C8H2O4F4·2H2O (P21/c): theory against experiment

### Volume
| source | value | notes |
|---|---|---|
| r2SCAN+rVV10 | 9.48 Å³/atom | calculated |
| experiment | 10.18 Å³/atom | 95 K, diffraction |
| experiment | 10.53 Å³/atom | 293 K, diffraction |